Calculated properties

rVV10 predicts that LuSBr (space group Pmmn) has a lowest Γ-point phonon frequency excluding acoustic modes (imaginary reported as negative) of 50.63 cm⁻¹.

DFT (LDA) gives dimagnesium silicide (space group Fm-3m) (+2.4% strain applied along the [001] axis) (remark: without LO-TO splitting) a top zone-centre optical mode of 284 cm⁻¹. Experimentally, unstrained Mg2Si (Fm-3m) has a highest zone-centre phonon of 266.9 cm⁻¹ (300 K, infrared-active TO mode).

DFT (PBEsol) gives the copper silver chloride Cu3AgCl4 (space group I-42m) a lowest Γ-point phonon frequency excluding acoustic modes (imaginary reported as negative) of 17.18 cm⁻¹.

DFT (PBEsol) gives intermetallic Zr3TaNi2 (space group Fmm2) a formation energy per atom of -0.3 eV/atom.

HSE03 gives MgScTiCSn (space group Pmmm) (+0.75% strain applied along the [010] axis) an atomic volume of 17 Å³ per atom.

MACE-MPA-0 (machine-learned potential) gives aluminum orthoniobate (space group Cmmm) an atomic volume of 11 Å³ per atom.

rSCAN gives the magnesium mercury telluride Mg3HgTe4 (space group P-43m) a calculated minimum direct energy gap of 1.628 eV.

WC gives potassium hexafluoroplatinate (space group Fm-3m) a calculated electronic band gap of 2.8 eV.

rev-vdW-DF2 gives the cesium rubidium indium iodide CsRb2InI6 (space group R3) (in the CsRb2YI6 lattice) a calculated electronic band gap of 1.6 eV.

PET-OMat-S (machine-learned potential) predicts that the calcium lanthanum sulfide Ca2LaS3 (space group P-3m1) has an atomic volume of 24 Å³ per atom.

hybrid DFT (HSE06) gives Ag2AsS3 (space group Imm2) ((100) in-plane biaxial strain of -1.5%) (remark: doubtful: it relaxed to a cell whose proportions differ from the given one's by over 8%) a lowest Γ-point phonon frequency excluding acoustic modes (imaginary reported as negative) of 40.58 cm⁻¹.

TPSS gives the scandium hafnium nitride ScHf4N4 (space group I4/m) a N(E) within ~0.2 eV of EF of 0.341 states/eV per atom.